DFT results

When SSb₂Se₂ (space group R3̄m, rhombohedral) is calculated with r²SCAN+D4, the shear modulus is 21 GPa and the Young's modulus (Y) is 52 GPa. When a (111)-oriented surface of Pb₂Pd₃Sb (space group Cmc2₁, orthorhombic) is calculated with r²SCAN+rVV10, the surface energy per unit area is 1.03 J m⁻². We ran r2SCAN meta-GGA on Ba₂NiO₆Ru (space group Fm3̄m, cubic) and found that its E_form is -1.99 eV atom⁻¹. When the (10-11) surface of Ti2SnO6 (space group P-31m) is calculated with r2SCAN meta-GGA, the E_vac − E_VBM is 7.66 eV. When ordered Mg₀.₅Zn₀.₅Te (space group P4̄m2, tetragonal) is calculated with HSEsol (remark: without LO-TO splitting), the highest optical phonon frequency at Γ is 279 cm^-1. When beta-NaFeO2-type lithium gallium diselenide is calculated with r²SCAN's bands fitted to HSE06's (with spin-orbit coupling), the HSE06+SOC band gap of the bands used is 3.15 eV. We ran r²SCAN, with independent particles on eta-Cu₃OTi₃ and found that its extinction coefficient k of the film at 193 nm is 1.92, its Re(ñ) of the film at 193 nm is 1.04 and its layer thickness d (OD = 3, λ = 193 nm) is 59 nm. When Ga4SnSb2Te (space group I-4) is calculated with r²SCAN, on the structure from HSEsol, of the electrons alone, at long wavelengths, the refractive index from the r2SCAN meta-GGA is 3.927 and the optical birefringence from the r2SCAN functional is 0.035. When PrPdSn (space group P-62m) is calculated with r2SCAN meta-GGA, the mean atomic volume is 23.4 Å^3/atom. When PrPdSn (Pnma) is measured, the volume is 23.26 Å³/atom (diffraction). We ran r²SCAN+rVV10 on (C₂H₇ON₄)(C₂N₃) (space group C2/c, monoclinic) and found that its mean atomic volume is 9.4 Å^3/atom. Experimentally, (C2H7ON4)(C2N3) (C2/c) has a volume of 9.76 Å³/atom (130 K, diffraction). When Gd₂NaSe₃ (space group Immm, orthorhombic) is calculated with r2SCAN meta-GGA, the total magnetic moment per atom is 0.00 μ_B/atom. We ran r²SCAN+rVV10 on BaCaTi2O6 (space group I4mm) and found that its density is 5.00 g cm⁻³, its signed distance to the hull of all other phases (positive above) is 50 meV/atom and its atomisation energy per atom is 6.59 eV atom⁻¹. We ran r²SCAN with spin-orbit coupling on PbSb₂Te₄ (space group R3̄m, rhombohedral) (temperature: 900, doping: 20) and found that its inertial (conductivity) effective mass at 900 K with 10²⁰ electrons/cm³ is 0.28 m_0, its n-type PF_max (900 K, τ = 10 fs) is 114.6 μW/(cm K²), its n-type PF_max (best axis, 900 K, τ = 10 fs) is 134.8 μW/(cm K²), its conductivity effective mass at a hole concentration of 10²⁰ cm⁻³ and 900 K is 0.28 m_0, its p-type power factor maximised over carrier concentration at 900 K for a 10 fs scattering time is 76.4 μW/(cm K²) and its peak thermoelectric power factor (PF) for holes along the most favourable axis at 900 K with a constant relaxation time of 10 fs is 108.5 μW/(cm K²). When Al₂O₅Si (space group Pnnm, orthorhombic) (temperature: 300) is calculated with r2SCAN meta-GGA, the phonon thermal conductivity along the c axis at room temperature from r2SCAN Boltzmann transport calculations is 14.28 W/m-K. In the lab, it shows a thermal conductivity of 7.57 W/(m K) (andalusite, 298 K, natural). When spinel Y2CdSe4 (space group Fd-3m) (temperature: 300, grain: 50, mass of: Cd, mass: 24.3) is calculated with Boltzmann equation in r²SCAN+rVV10, with Cd's mass set to 24.3, the directionally averaged κL at room temperature from the r2SCAN phonon BTE with one element's mass altered is 4.81 W/m-K, the r2SCAN Boltzmann-transport lattice thermal conductivity κl along the best-conducting direction at room temperature after mass substitution on one element is 4.81 W/m-K, the lowest directional κL at room temperature (r2SCAN, phonon BTE, mass of one element altered) is 4.81 W/m-K, the ratio of maximum to minimum directional lattice thermal conductivity at room temperature from the Boltzmann transport equation with r2SCAN and an altered atomic mass for one element is 1.00, the isotopically pure average lattice thermal conductivity at room temperature (r2SCAN, BTE, one element's mass changed) is 4.85 W/m-K and the mean fractional linewidth ⟨Γ/ω⟩ at room temperature from the phonon BTE (r2SCAN, one element assigned a different mass) is 1.45 %. We ran r2SCAN meta-GGA on the (321) surface of Dy3Cu3Sb4 (space group I-43d) (remark: may be polar) and found that its surface energy per unit area is 1.15 J m⁻².